Task: estimate the GW (G₀W₀@PBEsol) result for 2H-GaP.
Answer: calculated minimum direct band gap 2.134 eV
In experiments on GaP (wurtzite, P63mc), the band gap is 2.13 eV (nanostructure, 4 K).

Q: What does DFT-PBEsol give for FeAg3 (Pm-3m) (remark: not the ground state; doubtful: it includes the strain energy of another functional's geometry)?
A: The E_f is 0.41 eV/atom.

Q: What does HSE06@PBE give for α-GaF₃?
A: The calculated band-gap energy is 7.01 eV.
In the lab, it shows a band gap of 9.8 eV.

Q: What does DFT-PBEsol give for cubic GeIn (Pm3̄m, no. 221)?
A: The density is 7.133 g cm⁻³, the nearest-neighbor distance averaged over all atoms is 3.049 angstrom, the cell length a is 3.521 angstrom and the mean Ge-site bond distance (CN = 8) is 3.049 angstrom.

Q: What does GW (G₀W₀@PBE) give for orthorhombic Sn₂GeSiO₈ (Cmm2, no. 35) (+2% biaxial strain parallel to (001))?
A: The calculated minimum direct band gap is 2.510 eV.

Q: What does PBEsol+SOC give for D022 TaAl₃ (I4/mmm, no. 139)?
A: The average volume per atom is 15.6 Å³/atom.
In the lab, it shows a volume of 15.75 Å³/atom (293 K, diffraction).

Task: estimate the DFT-r2SCAN result for orthorhombic CuCoCrO₄ (Cmcm, no. 63).
Answer: largest atomic spin magnetic moment 2.600 μB

Q: What does PET-OMat-S (machine-learned potential) give for PdPtNi2 (R-3m)?
A: The E_f is 0.00 eV/atom.